HP1-silicon(IV) sulfide; r2SCAN+D3(BJ); mean electron mass 0.56 electron masses
Cu2ZnMnTe4 in P-42m; PBEsol (remark: not the ground state); volume 24.3 Å³ per atom
Ba2SnSe2S2 in P21/m; SevenNet-l3i5 (machine-learned potential); lowest optical phonon at the zone centre (negative if imaginary) -48.10 cm⁻¹
PbHgS2 in P4/mmm; PET-MAD-S 1.6 (machine-learned potential); bulk modulus 62 GPa
Ni5Cr in Cmmm; MGGAC; calculated band gap 0.00 eV
Cd2PbSeTe2 in P3m1; HSE06 (remark: doubtful); mean electron mass 0.23 electron masses
SnNi4SiO8 in F-43m, up-up-down-down spin configuration; LDA; net moment 0.00 μB per atom
TiIr2Al in Fm-3m; PBEsol; volume 14.1 Å³ per atom
TaYN2O in P4mm, P = 2.5 GPa; HSE06; volume 13.2 Å³ per atom
NiAs-type MgTe in P63/mmc, -1% uniaxial strain along [1-100]; HSE06; volume 25.9 Å³ per atom [experimental value: unstrained MgTe (P63mc): volume 33.00 Å³/atom (diffraction)]
Ti3SbO2 in P-3m1; PBEsol+DMFT; largest lasting moment of a d shell in the paramagnet 0.316 μB; largest instantaneous moment of a d shell 1.622 μB; mass enhancement of the quasiparticles 1.376
NiTaF6 in P4/mmm, P4/mmm order with 67% unlike pairs; PBEsol; net moment 0.20 μB per atom
V3TeSe5 in Cm, on the lattice of Ta3TeSe5; r2SCAN+D3(BJ); spin polarisation near the Fermi level 68.92 %; largest spin moment on one atom 1.664 μB
Ti2Si5C7 in R3m; PBEsol; volume 11.1 Å³ per atom
Mg2SrP2 in I4/mmm; MACE-MPA-0 (machine-learned potential); lowest optical phonon at the zone centre (negative if imaginary) 27.66 cm⁻¹
B2 PdMn in Pm-3m, -1.2% (001) biaxial strain; PBEsol (remark: not the ground state); orbital moment of the most magnetic element 0.007 μB; mean in-plane stress, positive in tension 0.664 GPa
BiSF in P63mc; optB88-vdW; elastic constant C33 60.84 GPa; elastic constant C44 10.31 GPa; Poisson's ratio (Hill average) 0.367
C6H10N22O4 in P-1, at 3 GPa; HSE06+D3(BJ); lowest optical phonon at the zone centre (negative if imaginary) 63.42 cm⁻¹
Mg2SrBa3Si4O14 in Cm; HSE06+BSE; refractive index at 589 nm with excitons 1.751
Sc3P2Bi in P63/mmc; WC; density of states within about 0.4 eV of the Fermi level 0.394 states/eV per atom
MnPt7 in R-3m; WC (remark: doubtful); density of states within about 0.4 eV of the Fermi level 1.048 states/eV per atom
cubic sodium metatantalate; r2SCAN (remark: doubtful: it includes the strain energy of another functional's geometry); energy of formation -2.91 eV per atom [experimental value: NaTaO3 (orthorhombic perovskite, Pnma): formation enthalpy -1378 kJ/mol (powder, 298 K, oxide melt solution calorimetry with thermochemical cycle)]
PtCo4V2GeSi4 in I4mm, P = 2.5 GPa; SOGGA; net moment 0.19 μB per atom
Al2In3P3Sb2 in Imm2, under uniaxial strain of +1% in the [100] direction; HSE06; calculated band gap 1.11 eV
CuNiSr2 in P63/mmc; PBEsol; bulk modulus 26 GPa
Ca2LaInSi in I4mm, -1.5% biaxial strain in the (001) plane, other dimensions held; PBEsol; density of states within about 0.2 eV of the Fermi level 0.993 states/eV per atom; energy relative to the unstrained cell 4.034 meV/atom; mean in-plane stress, positive in tension -1.521 GPa
Pd6CoFe in P4/mmm; HSE06; calculated band gap 0.00 eV
C16H6S6 in C2/c, P = 2 GPa; r2SCAN+D3(BJ); longest distance from H to its first shell of neighbours 1.081 Å; change in volume -9.621 %
CClF3 (Freon 13) in Cmc21; rVV10 (remark: doubtful: two programs disagree under rVV10); volume 15.5 Å³ per atom
Pb6S2SeTe3 in Pmmm, -0.75% biaxial strain in the (001) plane; HSE06; calculated smallest direct gap 0.380 eV; energy relative to the unstrained cell 1.048 meV/atom; mean in-plane stress, positive in tension -0.719 GPa
tetragonal CHN in I4mm, at 2 GPa; PET-OMAD-S+D3(BJ) (machine-learned potential); volume 10.4 Å³ per atom
Ag3Rb2KO6 in C2/m, ordering with C2/m symmetry, 67% of pairs unlike; MACE-MPA-0 (machine-learned potential); bulk modulus 39 GPa